DFT results

formula, symmetry, functional, cell volume per atom [Å^3/atom], measured
monoclinic Cs1 Cu1 S3 Te1, "C2/m, No. 12", r2SCAN+rVV10, 29, -
rhombohedral As2 Mg4 Te1, "R-3m, No. 166", r²SCAN, 27, -
monoclinic nickel(II) metavanadate (NiV2O6), "C2/c, No. 15", r2SCAN+U, 13, NiV2O6 (P-1): volume = 10.88 Å³/atom (diffraction)
rhombohedral Cd1 S1 Se1 Zn1, "R3m, No. 160", r²SCAN, 24, -